First-principles data

Crystal & Symmetry & System & experimental value & Method & Calculated smallest direct gap [eV] \\
\hline
YNbO4 & Imm2 & (010) surface, 9.9 Å film & bulk YNbO4 (C2/c): band gap 4.1 eV (powder, absorption edge and luminescence excitation) & GGA-PBE & 3.448 \\
CdZnO2 & Pmn21 & - & - & HSE06@PBE & 1.558 \\
sylvite (KCl) & - & (1 1 0) surface plane, 20.3 Å film & bulk KCl (NaCl structure, Fm-3m): band gap 8.5 eV (approximate value) & r²SCAN & 5.177 \\
α-SnSe & - & two-dimensional crystal, 3 layers & bulk SnSe (Pnma): smallest direct gap 1.3 eV (bulk) & LAK & 1.434 \\